Computed values

Task: estimate the r2SCAN result for CdSe [Fm-3m] (remark: doubtful).
Answer: DOS within ~0.2 eV of E_F 0.063 states/eV per atom

Task: estimate the PBEsol result for ZrSi2-type HfGe2 ([010]–[001] shear strain: +3%).
Answer: nearest-neighbor distance averaged over all atoms 2.649 Å, minimum first-shell distance around Ge 2.557 Å and maximum first-shell Ge–neighbour separation r_max 2.886 Å

Q: What does PBEsol give for a 2D form of ordered W0.5Mo0.5Se2 (uniaxial strain ε_xx = +2.4%, x ∥ shortest lattice vector)?
A: The lowest optical-branch frequency at the BZ center (negative for an imaginary mode) is 102.2 1/cm.

Q: What does PBE+D3(BJ) give for MoReS4 (molybdenum rhenium sulfide) [No. 164] (pressurized to 6 GPa)?
A: The mean atomic volume is 15.6 Å³/atom.

Task: estimate the revPBE+D3(BJ) result for NaBiSe2 (sodium bismuth selenide) [No. 166].
Answer: mean atomic volume 25.7 Å³/atom

Task: estimate the PBE result for intermetallic FePd2Pt [No. 69] (ferromagnetic configuration).
Answer: a-axis lattice constant 5.521 Å, cell length b 7.626 Å, cell parameter along the c axis 11.20 Å, volumetric mass density 13.06 g/cm3 and nearest-neighbor distance averaged over all atoms 2.716 Å

Q: What does PBEsol give for Ga2AlP2As [No. 156]?
A: The hole conductivity effective mass (directional harmonic mean) is 0.202 m_e.

Task: estimate the PET-OMAD-S (machine-learned potential) result for InGa3Tl2P6 (indium gallium thallium phosphide) [No. 115].
Answer: elastic stiffness c44 42.28 GPa, polycrystalline Poisson's ratio ν (Hill average) 0.296, longitudinal wave velocity of the polycrystalline aggregate 4.458 km s⁻¹, transverse acoustic velocity v_T in polycrystalline form 2.400 km s⁻¹ and Debye temperature (elastic) 279.9 K

Task: estimate the PBE result for α-MnTe [No. 194] ((0001) biaxial strain, ε = -2%) (remark: doubtful).
Answer: mean atomic volume 23.3 Å³/atom
In the lab, unstrained MnTe (P63/mmc) shows a volume of 26.62 Å³/atom (diffraction).

Task: estimate the rev-vdW-DF2 result for ScInAl4N6 (scandium indium aluminum nitride) [No. 8].
Answer: formation enthalpy -1.39 eV/atom

Task: estimate the PBEsol result for intermetallic Mn3Co2Ni [No. 123] ((001) biaxial strain, ε = +1.6%).
Answer: mean atomic volume 11.6 Å³/atom

Q: What does PBE give for LiInOTe [No. 25]?
A: The DOS within ~0.2 eV of E_F is 0.226 states/eV per atom and the average Fermi velocity is 4.647 10⁵ m/s.

Q: What does HSE06@PBE give for a 2D form of Ga4N3Cl3 (remark: doubtful)?
A: The E_vac − E_VBM is 7.47 eV.

Task: estimate the HSE06@PBE result for Al2InGaO6 (aluminum indium gallium oxide) [No. 146] (uniaxial strain ε = +1.6% along [11-20]).
Answer: theoretical E_g (direct) 4.707 eV

Task: estimate the SevenNet-0 (machine-learned potential) result for ordered HgS0.5Se0.5 [No. 156] ((0001) biaxial strain, ε = -2%).
Answer: strain energy E_s 4.987 meV per atom and mean biaxial stress (tension positive) -1.383 GPa

Task: estimate the HSE06@PBE result for Ag5FCl4 [No. 139].
Answer: theoretical E_g (direct) 2.674 eV

Q: What does HSE06@PBE give for ordered AlP0.5As0.5 [No. 160]?
A: The theoretical band gap is 2.06 eV.

Q: What does PBEsol give for ordered Sn0.5Ge0.5O2 [No. 113] ([100]–[001] shear strain: +1.12%)?
A: The theoretical E_g (direct) is 0.950 eV.

Q: What does LDA give for CdS (cadmium sulfide) [No. 216] (in the CdSe lattice)?
A: The G_VRH is 20.62 GPa, the polycrystalline Young's modulus (Hill) is 51.95 GPa, the elastic stiffness c11 is 53.68 GPa, the elastic stiffness c12 is 27.19 GPa and the elastic stiffness c44 is 27.75 GPa.
Experimentally, unstrained CdS (P63mc) has a Young's modulus of 42 GPa. Experimentally, unstrained CdS (hexagonal, P63mc) has a shear modulus of 15 GPa (293 K, polycrystal average from single-crystal data).

Task: estimate the LAK result for beta-Sn3N4.
Answer: CBM effective mass 0.12 m_e

Q: What does MS2 give for CsCl-type AuMn (remark: not the ground state)?
A: The magnetic moment is 2.13 μB per atom.

Task: estimate the HSE06@PBE result for Al3P2As [No. 44] ((001) biaxial strain, ε = +2.4%).
Answer: theoretical band gap 1.91 eV

Task: estimate the PBE result for TaNbO5 (tantalum niobium oxide) [No. 8].
Answer: mean atomic volume 14.2 Å³/atom

Q: What does PBEsol give for LaFeO3 (lanthanum iron oxide) [No. 167]?
A: The DOS within ~0.2 eV of E_F is 0.550 states/eV per atom.